r²SCAN gives a (11-20)-oriented Bi2 Pd1 Pt1 surface in P-3m1, #164 (remark: on (11−20), with the saddle 0.04 eV below the gas) an activation barrier Ea for dissociative adsorption of H2S(g) calculated with the r2SCAN functional of 0.00 eV.
r²SCAN+rVV10 predicts that Ag1 F6 P1 in Fm-3m, #225 has a heat of formation of -2.42 eV per atom.
r²SCAN+rVV10 predicts that As4 Sc8 Se3 in C2/m, #12 has a modulus of rigidity (G) of 55 GPa and a modulus of elasticity in tension of 136 GPa.
the study of doping limits (r²SCAN+rVV10, against HSE06's band edges) predicts that Sc2 Se2 Te1 in Immm, #71 has a depth of the n-type pinning level below the bottom of the conduction band of -0.41 eV, a p-type dopability limit above the valence band edge of 0.15 eV and a lesser of the p-type doping limit above EV and the n-type doping limit below EC of -0.41 eV.
r²SCAN gives Ca1 O11 Ti5 in P2_1/c, #14 a calculated density of 3.84 g/cc, an energy above the lowest-energy combination of other phases of 33 meV/atom and a cohesive energy of 6.67 eV per atom.
r²SCAN gives a (001)-oriented Ca1 O3 Sn2 surface in Pnma, #62 a surface energy of 0.48 J/m².
r²SCANh gives a neutral Va_Se center in Al2 Bi1 Se4 in P4/nnc, #126 a net moment change per monovacancy (ΔM_vac) of 0.00 Bohr magnetons.
r²SCAN gives Cu64 S1 in Fm-3m, #225 (no spin) a calculated bandgap of 0.00 eV.
r²SCAN+rVV10, against HSE06's band edges predicts that interstitial H in Sn(SCN)F in Pnma has a deepest defect energy level (above the VBM or below the CBM, whichever is closer) of 1.65 eV, a position of the defect's donor level below E_CBM of 1.65 eV, an acceptor ionisation energy (EA − EV) of 1.91 eV and a formation energy of interstitial H⁺ with the Fermi level at the valence band maximum of -0.03 eV.
r²SCAN predicts that a (01-11)-oriented Co3 Fe2 Ga1 surface in P-3m1, #164 has a surface energy of 2.61 J/m².
HSE gives P2 Se6 Zr1 in R3, #146 a calculated direct gap Eg^dir of 2.32 eV and a calculated band gap with SOC of 2.22 eV.
r²SCAN gives a (010)-oriented Hf3 O12 Sr4 Ti1 surface in P-1, #2 a surface energy of 1.40 J/m².
r²SCAN gives Al7 Cu5 Th1 in Imm2, #44 a current spin polarization (I_maj − I_min)/(I_maj + I_min) of 0.00 %, a smallest principal plasma frequency of 3.27 eV, a maximum directional plasma frequency ωp,max of 4.45 eV, a ρ × λ of 21.6 10⁻¹⁶ Ω m², a resistivity times electron mean free path along the axis where the product is smallest of 16.3 10⁻¹⁶ Ω m² and a resistivity–mean free path product along the least favorable axis of 30.2 10⁻¹⁶ Ω m².
r²SCAN+rVV10 gives ordered Cd0.875Zn0.125Te in F-43m, #216 a bulk modulus B0 of 44 GPa.
a fit to the RPA's screening (on r²SCAN's bands) predicts that Al1 Cu2 Ga1 S2 Se2 in C2, #5 has a range-separation parameter μ of 1.26 Å⁻¹.
r²SCAN predicts that the (211) surface of La2MgCu2 in P4/mbm has an electron work function of 2.97 eV.
r²SCAN+rVV10 predicts that CrSe2 in P-3m1 has a magnetic moment per atom of 0.77 Bohr magnetons per atom.
r²SCAN predicts that Al8 Fe4 Tb1 in I4/mmm, #139 has a modulus of rigidity (G) of 89 GPa and a modulus of elasticity in tension of 214 GPa.
r²SCAN predicts that Ba1 Ni2 O6 Sr1 in P-6m2, #187 (no spin) has a heat of formation of -1.93 eV per atom.
HSE gives Ca1 O3 Ti1 in Amm2, #38 a heat of formation of -3.25 eV per atom. In experiments on Ca1 O3 Ti1 (Pnma), the formation enthalpy is -1658.5 kJ/mol (298 K).
r²SCAN gives the (010) surface of SrMg5Al2 in Immm an electron work function of 3.43 eV.
r²SCAN+rVV10 gives Ge1 Sc6 Se5 in C2/m, #12 a heat of formation of -1.75 eV per atom.
G0W0 from r²SCAN (with r²SCAN's spin-orbit coupling added) predicts that La2O2Te in I4/mmm has a calculated minimum direct band gap (G0W0+SOC) of 3.66 eV and a calculated G₀W₀+SOC gap difference Eg(direct) − Eg(fundamental) of 0.49 eV.
r²SCAN gives N1 Re2 Zr4 in Fd-3m, #227 a volume per atom of 17.1 Å3/atom.
a hybrid's calculation of manganese's light (HSE06 ΔSCF on r²SCAN+U's structure, scaled to measurement) predicts that Ca2 O3 Sr1 in P-3m1, #164 has an Eem(Mn²⁺) of 2.163 eV.
HSE06+D3 predicts that In1 Sc1 Te3 in R3m, #160 has a calculated bandgap of 1.16 eV.
r²SCAN predicts that Ag8 Hf4 Mn1 O32 P7 in P1, #1 has a heat of formation of -2.19 eV per atom.
r²SCAN predicts that BaIr3Ga2 in P6/mmm has a modulus of rigidity (G) of 76 GPa and a modulus of elasticity in tension of 196 GPa.
r²SCAN+rVV10 predicts that Ge2 Hf1 O6 in P4_2/mnm, #136 has a heat of formation of -2.46 eV per atom.
r²SCAN+rVV10, for its lowest face predicts that Bi1 Sc3 Te2 in Cmcm, #63 has a surface energy of 0.88 J/m² and a workfunction ϕ of 4.06 eV.
r²SCAN gives N2 Sc1 Ti2 in Immm, #71 a magnetic moment per atom of 0.00 Bohr magnetons per atom.
r²SCANh predicts that Cu16 Ra1 Se32 Si8 Sr7 in I222, #23 has a magnetic moment per atom of 0.00 Bohr magnetons per atom.